When a (113) slab of tetragonal Ni$_6$RuZn [P4/mmm, No. 123] is calculated with r2SCAN meta-GGA, the surface energy is 2.24 J/m². When SrNiO2 (Cmcm) is measured, the volume is 14.34 Å³/atom (diffraction). We ran r2SCAN meta-GGA on orthorhombic SrNiO$_2$ [Pnma, No. 62] and found that its volume is 14.7 Å³ per atom. When rhombohedral Ta$_6$Au$_7$C$_4$ [R-3m, No. 166] is calculated with r2SCAN meta-GGA, the formation energy is -0.40 eV per atom. We ran optB86b-vdW on monoclinic Sr$_3$As$_2$S$_6$ [C2/c, No. 15] and found that its density is 3.57 g/cm³ and its energy above competing phases is 59 meV/atom. We ran r²SCAN+rVV10 on the (211) surface of chalcopyrite ZnGeP2 [I-42d] and found that its surface energy is 1.12 J/m². We ran r2SCAN meta-GGA on the (0001) surface of TiFeCoSi [R-3m] and found that its surface energy is 2.51 J/m². We ran r²SCAN+rVV10 on the (-211) surface of Zn6In5GaAs6Te6 [P1] and found that its surface energy is 0.55 J/m². When Co2Ga4O9 [C2/m] is calculated with r²SCAN+U, the mean surface energy of the equilibrium shape is 0.93 J/m², the share of the equilibrium shape on its main form of face is 50 %, the flatness of the equilibrium shape is 2, the elongation of the equilibrium shape is 1.04, the sphericity of the equilibrium shape is 0.76 and the formation energy of a 5 nm particle is -1.725 eV per atom. We ran r2SCAN meta-GGA on hexagonal LuScAs$_2$ [P6$_3$mc, No. 186] and found that its formation energy is -1.59 eV per atom. When CsNaSr6Nb16O32 [Pm] (no spin) is calculated with r2SCAN meta-GGA, the calculated band gap is 0.00 eV. When ThCr2Si2-type SrCo$_2$Si$_2$ [I4/mmm, No. 139] is calculated with r2SCAN meta-GGA, the volume is 16.5 Å³ per atom. We ran r²SCAN+rVV10 on cubic HfPtSn [F-43m, No. 216] and found that its formation energy is -1.09 eV per atom. We ran r²SCAN+rVV10 on a (13-1) slab of monoclinic Bi$_2$Sc$_3$SbO$_{12}$ [P2/c, No. 13] and found that its semilocal ionisation energy is 7.83 eV and its semilocal electron affinity is 5.93 eV. When perovskite GdTiO$_3$ is calculated with r²SCAN+U, the shear modulus is 76 GPa and the Young's modulus is 200 GPa. When trigonal W$_7$Te$_{12}$S$_{14}$ [P3, No. 143] is calculated with r2SCAN meta-GGA, the formation energy is -0.54 eV per atom. We ran r2SCAN meta-GGA on tetragonal ordered Cd$_{0.25}$Zn$_{0.75}$BeSe$_2$ [P-42m, No. 111] and found that its density is 4.94 g/cm³, its energy above competing phases is 46 meV/atom and its cohesive energy is 3.39 eV/atom.